{"formula": "SrMg₂Sb₂", "sg": "No. 164", "xc": "HSE06@PBE", "calculated band gap [eV]": 1.48}
{"formula": "GaAl2P3", "sg": "I-4m2", "case": "+1.6% uniaxial strain along [001]", "xc": "PBE0@PBE", "remark": "doubtful: the k-mesh, or the interpolation on it, may be too coarse", "calculated band gap [eV]": 2.84}
{"formula": "hexagonal diamond Si", "sg": "P63/mmc", "xc": "GW (G₀W₀@PBE)", "calculated band gap [eV]": 0.91, "experiment": "band gap 1.2 eV (4-layer polytype, optical transmission)"}
{"formula": "LaNi₂P₂", "sg": "No. 139", "xc": "WC", "calculated band gap [eV]": 0.00, "experiment": "band gap 0 eV (a metal, no gap)"}
{"formula": "half-Heusler TiNiSn", "sg": "F-43m", "xc": "DFT (PBE)", "calculated band gap [eV]": 0.49}
{"formula": "Ga₂AlP₃", "sg": "No. 156", "case": "keeping the Ga₂AlAs₃ lattice", "xc": "GW (G₀W₀@PBE)", "calculated band gap [eV]": 1.85}
{"formula": "cubic BP", "xc": "GW (G₀W₀@PBE)", "calculated band gap [eV]": 1.91, "experiment": "band gap 2.0 eV (300 K)"}
{"formula": "B2 ScAg", "xc": "optB86b-vdW", "calculated band gap [eV]": 0.00}
{"formula": "AlBP₂", "sg": "No. 160", "case": "(11-20) plane strained biaxially by -1.5%, remaining dimensions unchanged", "xc": "DFT (PBE)", "calculated band gap [eV]": 0.48}
{"formula": "SrMg₂N₂", "sg": "No. 164", "case": "(0001) plane strained biaxially by +1.6%, remaining dimensions unchanged", "xc": "HSE06+D3(BJ)", "calculated band gap [eV]": 2.76}
{"formula": "Cu₂RhPt", "sg": "No. 139", "case": "keeping the Ru₂RhPt lattice", "xc": "DFT (r2SCAN)", "calculated band gap [eV]": 0.00}
{"formula": "Zn₂STe", "sg": "No. 156", "xc": "GLLB-SC", "calculated band gap [eV]": 0.81, "experiment": "ZnS0.5Te0.5 (alloy): band gap 2.36 eV"}
{"formula": "antifluorite Li₂S", "xc": "PBE+D3(BJ)", "calculated band gap [eV]": 3.71}
{"formula": "ZnSiN2", "sg": "P3m1", "case": "at 4.5 GPa", "xc": "GW (G₀W₀@PBE)", "calculated band gap [eV]": 2.13}
{"formula": "WV2", "sg": "Fd-3m", "case": "on the lattice of TaV2", "xc": "PW91", "calculated band gap [eV]": 0.00}
{"formula": "BN", "sg": "No. 187", "case": "+1.5% equibiaxial strain in (0001)", "xc": "DFT-LDA", "calculated band gap [eV]": 4.12, "experiment": "unstrained BN (P-6m2): optical gap 6.04 eV (deep-UV cryogenic micro-photoluminescence of the exciton)"}